DFT results

At the MACE-MPA-0 (machine-learned potential) level, Zr2HfB6 (P6/mmm, no. 191) shows a bulk modulus K of 254 GPa.
According to r2SCAN+rVV10, WTaSe3Te (P3m1, no. 156) ([0001]–[1-100] shear strain: +1.5%) has a DOS within ~0.2 eV of EF of 0.493 states/eV per atom.
At the LDA level, SnCu10Ge (C2/m, no. 12) (at a pressure of 6 GPa) shows a mean atomic volume of 12 Å3/atom.
According to r2SCAN, Sn2CdPbSb4 (I-4, no. 82) ((001) plane strained biaxially by +1.6%, remaining dimensions unchanged) has a lowest optical-branch frequency at the BZ center (negative for an imaginary mode) of 27.89 1/cm.
According to r2SCAN, SnCdSTe (Cm, no. 8) (remark: doubtful) has an effective mass of electrons of 0.48 m_0.
At the rev-vdW-DF2 level, Ag2BaSiSe2Te2 (C2, no. 5) (remark: doubtful: it includes the strain energy of another functional's geometry) shows an E_form of -0.6 eV/atom.
At the RS-DDH level, AuCs (Fm-3m, no. 225) shows a computed Eg of 3.4 eV. In the lab, AuCs (CsCl type, Pm-3m) shows an optical gap of 2.6 eV (298 K).
At the PET-OMAD-S (machine-learned potential) level, HgCd2Mg2SeTe4 (Cm, no. 8) shows a transverse wave speed cT in a polycrystalline solid of 1.489 km s⁻¹ and a θD from elastic constants of 156.2 K.
At the r2SCAN level, Ta2Ti2N3 (I4/mmm, no. 139) shows a mean atomic volume of 11 Å3/atom.
At the SG4 level, Ni4PdSc (F-43m, no. 216) (remark: without LO-TO splitting) shows a highest phonon wavenumber at q = 0 (without LO–TO splitting) of 379 1/cm.
At the evGW0@r2SCAN level, PbS (P4/nmm, no. 129) shows a computed Eg of 1.1 eV. In the lab, PbS (phase not stated) shows a band gap of 0.41 eV (bulk value).
According to PET-OMat-S+D3(BJ) (machine-learned potential), Ga5InSb6 (P3m1, no. 156) has a lowest optical-branch frequency at the BZ center (negative for an imaginary mode) of 24.84 1/cm, a mean κ_lat (T = 300 K) of 5.981 W m⁻¹ K⁻¹, a phonon thermal conductivity perpendicular to the c-axis at 300 K of 6.639 W m⁻¹ K⁻¹, a κL along the c axis at 300 K of 4.664 W m⁻¹ K⁻¹ and a mean κ_lat of the monoisotopic crystal at T = 300 K of 6.044 W m⁻¹ K⁻¹.
At the CHGNet 0.3.0 (machine-learned potential) level, BiIn2Ni4Ti4Sb (I-4, no. 82) (biaxially strained by -1% in the (001) plane) shows a lowest optical-branch frequency at the BZ center (negative for an imaginary mode) of 51.27 1/cm.
At the PET-OMat-S (machine-learned potential) level, SnTaV2 (Cmcm, no. 63) ((001) plane strained biaxially by -2.25%, remaining dimensions unchanged) (remark: without LO-TO splitting) shows a highest phonon wavenumber at q = 0 (without LO–TO splitting) of 301 1/cm.
At the r2SCAN level, PtZr2Se3STe2 (Cm, no. 8) (remark: doubtful: it includes the strain energy of another functional's geometry) shows an E_form of -1.0 eV/atom.
According to r2SCAN, LaSi2NbO8 (I-4, no. 82) has a hole conductivity effective mass (directional harmonic mean) of 1.208 m_0.
At the PBEsol level, Rb3CrO3F3 (R3) (on the lattice of Rb3MoO3F3) (remark: without LO-TO splitting) shows a highest phonon wavenumber at q = 0 (without LO–TO splitting) of 885 1/cm.
According to vdW-DF3-opt1, InBPSb (R3m) has a lowest optical-branch frequency at the BZ center (negative for an imaginary mode) of 62.77 1/cm.
According to LDA, BaYF5 (P4/mmm) (-2.25% biaxial strain in the (001) plane) has an ε∞ (isotropic average) of 2.728, a zero-frequency electronic refractive index (directional average) of 1.652 and a signed birefringence (nε − nω) of -0.021.
According to OFR2, ZnPdRhAg (F-43m, no. 216) has a DOS within ~0.2 eV of EF of 0.921 states/eV per atom and an avg. Fermi velocity vF of 2.554 10⁵ m/s.
According to PBEsol, Na2KRbSeS (Imm2, no. 44) has a mean atomic volume of 28 Å3/atom.
At the PBEsol level, AuHf4GeN2 (P-6m2, no. 187) shows an E_form of -1.2 eV/atom.
At the PBEsol level, MgCd3Se4 (P-43m) shows a mean atomic volume of 28 Å3/atom.
At the LDA level, α-quartz GeO2 (under uniaxial strain of +1.6% in the [1-100] direction) shows a computed smallest direct gap of 3.462 eV. Experimentally, unstrained GeO2 (hexagonal, quartz type, P3121) has a band gap of 6.6 eV.
At the SevenNet-l3i5 (machine-learned potential) level, RuPtAgAl (F-43m) shows a mean atomic volume of 15 Å3/atom.
At the HSEsol level, Ag2MgSrSi2 (P-3m1, no. 164) shows a bulk modulus K of 69 GPa.
At the vdW-DF2 level, Zn3PdRh2 (P4/mmm, no. 123) (biaxially strained by -0.5% in the (100) plane) shows a mean atomic volume of 15 Å3/atom.
At the optPBE-vdW level, K2PbBr4 (C2/m) (remark: doubtful: it relaxed to a cell whose proportions differ from the given one's by over 8%) shows an effective mass of electrons of 0.63 m_0.
At the PBEsol level, In2Pd4La (I4/mmm, no. 139) shows an E_form of -0.7 eV/atom.
According to r2SCAN, Sc2TiZnC (P4/mmm) has a mean atomic volume of 17 Å3/atom.
According to optB88-vdW, L10 MnPt (biaxially strained by +1.5% in the (110) plane) has a magnetic moment of 0.0 μB/atom.
At the r2SCAN level, Pb3O4 (Pbam, no. 55) (biaxially strained by -1.5% in the (100) plane) shows a mean atomic volume of 17 Å3/atom. Measurements on unstrained Pb3O4 (P42/mbc) find a volume of 18.20 Å³/atom (293 K, diffraction).